monoclinic Ge1 O8 P2 Sr1 (C2/m); HSEsol; calculated maximum bandgap in the neighbourhood of the Fermi energy: 6.638 eV; calculated electronic gap between occupied and empty levels: 6.638 eV
monoclinic As3 B5 Sb2 (C2), point defect Te_Sb, 1 of 6 replaced; DFT (r2SCAN); calculated maximum bandgap in the neighbourhood of the Fermi energy: 1.065 eV; calculated electronic gap between occupied and empty levels: 0.000 eV
β-ZnP2 (P21/c), Ag substituting for Zn (site 2 of 2), 1 in 16; hybrid DFT (HSE06); calculated maximum bandgap in the neighbourhood of the Fermi energy: 1.316 eV; calculated electronic gap between occupied and empty levels: 0.000 eV [experimental value: undoped ZnP2 (beta, monoclinic, P21/c): band gap 1.6 eV (exciton optical spectroscopy)]
rhombohedral B2 Ba1 O6 V1 (R-3), point defect Be_B, 1 of 8 replaced; hybrid DFT (HSE06) (remark: doubtful); calculated maximum bandgap in the neighbourhood of the Fermi energy: 1.319 eV